Computed values

GeBi2Te4 (R-3m) (-1.5% uniaxial strain along [0001], other dimensions held) was studied in GFN1-xTB (tight binding), where its lowest Γ-point phonon frequency excluding acoustic modes (imaginary reported as negative) equals -150.5 1/cm.
zinc molybdenum oxide (#14) was studied in HISS, where its volume equals 25.8 A^3/atom. Experiment gives ZnMoO4 (P-1) a volume of 14.27 Å³/atom (diffraction).
Within PET-OMAD-S (machine-learned potential), CdZn2SSe2 (I-4m2) is found to have a formation energy per atom of -0.66 eV/atom.
Within DD-RSH-CAM, calcium magnesium dioxide (#59) ((001) biaxial strain, ε = +2.4%) is found to have a calculated band-gap energy of 7.22 eV.
tungsten hemiboride (#140) (uniaxially strained by +3% along [100]) was studied in PET-OMAD-S (machine-learned potential), where its energy relative to the unstrained structure equals 12.96 meV per atom and its uniaxial stress (+ tensile, − compressive) equals 11.21 GPa.
Within vdW-DF2, WTiGe (#107) is found to have a volume of 16.8 A^3/atom.
Within DFT-r2SCAN, tungsten digermanide (#139) ((001) biaxial strain, ε = -2%) is found to have a lattice parameter a of 3.257 angstrom, a cell parameter along the c axis of 8.265 angstrom, a crystallographic density Dx of 12.47 g cm⁻³, a mean nearest-neighbour (NN) spacing of 2.666 angstrom, a shortest W–neighbor distance in the first coordination shell of 2.666 angstrom and a longest W bond length in the first coordination shell of 2.790 angstrom. As measured, WGe2 (β, MoSi2 type, I4/mmm) has a = 3.32, c = 8.192 Å (synthesised at high pressure). As measured, unstrained WGe2 (MoSi2 type, I4/mmm) has a density of 12.1 g/cm³ (X-ray density, Ge-rich limit of homogeneity range, X-ray powder diffraction).
BaNiSn3 (I4mm) was studied in DFT-r2SCAN, where its crystallographic density Dx equals 7.156 g cm⁻³, its mean nearest-neighbour (NN) spacing equals 2.767 angstrom, its lattice parameter a equals 4.830 angstrom, its cell parameter along the c axis equals 10.98 angstrom and its average of the 17 shortest interatomic distances from the Ba site equals 3.669 angstrom. When BaNiSn3 (I4mm) is measured, a = 4.82 Å (single crystal, single-crystal X-ray diffraction).
RhKF6 (#148) was studied in DFT-HSE06 (remark: without LO-TO splitting), where its top zone-centre optical mode equals 657 1/cm.
copper thiogallate (#115) (with the lattice vectors of CuGaSe2) was studied in GW (G0W0@r²SCAN), where its calculated band-gap energy equals 0.51 eV. Experiment gives unstrained CuGaS2 (chalcopyrite, I-42d) a band gap of 2.44 eV.
Cu5Ti (#65) was studied in DFT-PBEsol (remark: without LO-TO splitting), where its top zone-centre optical mode equals 264 1/cm.
Be2Si2BiSb3 (C2) was studied in PET-OMAD-S (machine-learned potential), where its formation energy per atom equals 0.15 eV/atom.
Zr2STe3 (Cm) was studied in TASK, where its DOS within ~0.4 eV of EF equals 0.119 states/eV per atom.
Within DFT-r2SCAN, Ga2InPAs2 (#8) is found to have a hole effective mass (harmonic mean over directions) of 0.133 m_e, an isotropic shear modulus μ (Hill approximation) of 42.46 GPa, an isotropic Young's modulus in the Voigt–Reuss–Hill (VRH) scheme of 106.2 GPa, a νH of 0.251 and a Vickers hardness (empirical model) of 6.412 GPa.
Within PET-MAD-S 1.6 (machine-learned potential), NbTaSb2 (#25) is found to have a bulk modulus B of 119 GPa.
Ga5IrSc (#123) was studied in DFT-PBEsol (remark: without LO-TO splitting), where its top zone-centre optical mode equals 258 1/cm.
Fe2Sr2OS2Cl2 (#139) (uniaxially strained by -2% along [001]) was studied in PBEsol+DMFT, where its calculated band-gap energy equals 2.43 eV.
Within r²SCAN+SOC, AlPtHf (#194) is found to have a volume of 17.1 A^3/atom.
Within DFT-r2SCAN, Al3InN2PAs (P1) is found to have a volume of 16.2 A^3/atom.
MoLaN2 (#123) was studied in PBEsol+DMFT, where its calculated band-gap energy equals 0.00 eV.
Within DFT (LDA), h-boron nitride (+1.5% strain along [1-100], no Poisson relaxation) is found to have a lowest Γ-point phonon frequency excluding acoustic modes (imaginary reported as negative) of 30.41 1/cm.
Ru4NbTaTi2 (#123) was studied in MACE-MPA-0 (machine-learned potential), where its formation energy per atom equals -0.52 eV/atom.
CuRhZrSc (#216) (at 6 gigapascals) was studied in PET-OMAD-S (machine-learned potential), where its volume equals 16.1 A^3/atom.
Ti4PAsBiSb (#10) was studied in DFT-PBEsol (remark: without LO-TO splitting), where its top zone-centre optical mode equals 449 1/cm.
Within DFT-r2SCAN, Ag2B2Te3Se (#5) is found to have a volume of 22.9 A^3/atom.
Within DFT-PBEsol, InAlPBi (#115) is found to have a bulk modulus B of 53 GPa.
PbNi2O4 (#227) was studied in HISS (remark: without LO-TO splitting), where its top zone-centre optical mode equals 695 1/cm.
AlGaZn3S6 (#160) was studied in DFT-PBEsol (remark: without LO-TO splitting), where its top zone-centre optical mode equals 429 1/cm.
RhSrRbF6 (#149) was studied in DFT-HSE06, where its calculated band-gap energy equals 4.48 eV.
ZnSr2Se2F2 (#115) was studied in DFT-PBEsol (remark: without LO-TO splitting), where its top zone-centre optical mode equals 306 1/cm.
Within DFT-r2SCAN, TlRbO (#160) is found to have a low-frequency dielectric constant of 12.2.
Within r²SCAN+rVV10, In2Ga2Sb3As (P3m1) (-1.5% biaxial strain in the (0001) plane) is found to have a DOS within ~0.2 eV of EF of 0.061 states/eV per atom.